Simulation summary

formula & space group & system & method & remark & result & observed \\
\hline
scheelite-type CaMoO4 & I41/a & - & HSE06 & - & calculated maximum gap around the Fermi energy 5.066 eV; calculated E_LUMO − E_HOMO 5.066 eV & band gap = 3.79 eV (tetragonal scheelite, powder, UV-vis diffuse reflectance) \\
Ag2GeS3 & Cmc2_1 & Re_Ge, 25% Re & HISS & - & calculated maximum gap around the Fermi energy 1.671 eV; calculated E_LUMO − E_HOMO 1.671 eV; net magnetic moment of the simulation cell (spin only) 1 μB; highest spin moment of any atom 0.565 μB & undoped Ag2GeS3 (Cmc21): band gap = 1.98 eV (optical absorption edge) \\
TiIrO4(100) & Pmn2_1 & 9.2 Å film & LDA & doubtful: it includes the strain energy of another functional's geometry & specific surface energy 2.4 J/m2 & - \\
SrAs3 & C2/m & Si substituting for As (3-fold site), 1 in 48 & r2SCAN+D3(BJ)-ATM & - & DOS near E_F (about ±0.4 eV) 0.089 states/eV per atom & - \\